DFT results

When Ga4P3As (P-43m, No. 215) is calculated with PBEsol, the volume is 20.7 Å³/atom.
When Ta5VC6 (P-3m1, No. 164) is calculated with r2SCAN, the volume is 10.8 Å³/atom.
We ran PBEsol on AgAlSiTeSe3 (P1, No. 1) and found that its volume is 25.3 Å³/atom.
When Fe2NiSi (Imm2, No. 44) is calculated with r2SCAN, the volume is 11.1 Å³/atom.
We ran SCAN+rVV10 on zinc-blende ZnS (F-43m, No. 216) (ε_[001] = -3%, uniaxial) and found that its volume is 19.1 Å³/atom. Measurements on unstrained ZnS (F-43m) find a volume of 19.09 Å³/atom (diffraction).
When Ti4C5 (I4/m, No. 87) is calculated with PBEsol, the volume is 10.9 Å³/atom.
When ZrTaSnS6 (P3m1, No. 156) is calculated with r2SCAN+D3(BJ), the volume is 21.6 Å³/atom.
We ran rigid-ion Morse (force field) on Mg4SnSiO8 (F-43m, No. 216) and found that its volume is 10.8 Å³/atom.
When La2OSe2 (Ibam, No. 72) is calculated with r2SCAN, the volume is 24.5 Å³/atom.
We ran HSE06 on fluorite-type NiSi2 (+2.25% (110) biaxial strain) and found that its volume is 13.3 Å³/atom. Experimentally, unstrained NiSi2 (Fm-3m) has a volume of 13.17 Å³/atom (diffraction).
We ran HSEsol on LaZrCo2Ge2 (P-3m1, No. 164) and found that its volume is 17.8 Å³/atom.
We ran MACE-MPA-0 (machine-learned potential) on NaCdPO4 (I-4) (+3% biaxial strain in the (100) plane) and found that its volume is 16.6 Å³/atom. In the lab, unstrained NaCdPO4 (Pna21) shows a volume of 12.71 Å³/atom (diffraction).
When La2Au3Ag (Pmm2, No. 25) is calculated with MACE-MPA-0 (machine-learned potential), the volume is 24.7 Å³/atom.
When Ga3AlN2P2 (P3m1) is calculated with r2SCAN, the volume is 15.5 Å³/atom.
When LaNi (C2/m, No. 12) is calculated with HSE12, the volume is 26.4 Å³/atom.
When BeCu2Cl4 (I-42m, No. 121) is calculated with r2SCAN+rVV10, the volume is 19.5 Å³/atom.
When Ta3VC2Si2 (Pm, No. 6) is calculated with r2SCAN, the volume is 13.2 Å³/atom.
We ran HSE12 on Ca3Y (Pm-3m, No. 221) and found that its volume is 40.7 Å³/atom.
When GaIn4P2As3 (Imm2, No. 44) is calculated with SOGGA, the volume is 25.6 Å³/atom.
When NiPdSi4 (P4/mmm, No. 123) is calculated with PET-OMAD-S (machine-learned potential), the volume is 14.5 Å³/atom.
We ran PBEsol on Au2Na5Ag (P-4m2, No. 115) and found that its volume is 21.6 Å³/atom.
We ran r2SCAN on Fr4BiAsN4 (Fmm2, No. 42) and found that its volume is 36.4 Å³/atom.
We ran PET-OMAD-S (machine-learned potential) on SnPbSi2O8 (C2/m, No. 12) and found that its volume is 10.4 Å³/atom.
When La3AlO (Pm-3m, No. 221) is calculated with mBEEF, the volume is 25.2 Å³/atom.